Simulation summary

PBE run on trigonal ordered Ga0.5Al0.5N [P3m1, trigonal] finished: density = 4.623 g/cm³, mean distance to the nearest neighbour = 1.922 Å, lattice constant a = 3.172 Å, lattice constant c = 5.143 Å, mean distance from the Ga site to its 4 nearest neighbours = 1.959 Å
revPBE run on tetragonal Ce2O2Sb [I4/mmm, tetragonal] finished: density of states within about 0.2 eV of the Fermi level = 1.739 states/eV per atom, spin polarisation near the Fermi level = 95.18 %, largest spin moment on one atom = 0.519 μB
PBE run on wurtzite HgTe [P63mc], on the lattice of CdTe finished: elastic constant C44 = 10.48 GPa, Poisson's ratio (Hill average) = 0.347, longitudinal speed of sound in a polycrystal = 2.676 km/s, transverse speed of sound in a polycrystal = 1.294 km/s, elastic Debye temperature = 130.8 K; vs lab value: unstrained HgTe (F-43m): Poisson's ratio = 0.344 (isotropic average of measured elastic constants), longitudinal speed of sound = 2.76 km/s (298 K), Debye temperature = 141.5 K
PBE run on orthorhombic CGe2O6 [C222, orthorhombic] finished: density = 3.484 g/cm³, mean distance to the nearest neighbour = 1.552 Å, lattice constant a = 5.082 Å, lattice constant b = 8.589 Å, lattice constant c = 5.532 Å, mean distance from the Ge site to its 4 nearest neighbours = 1.754 Å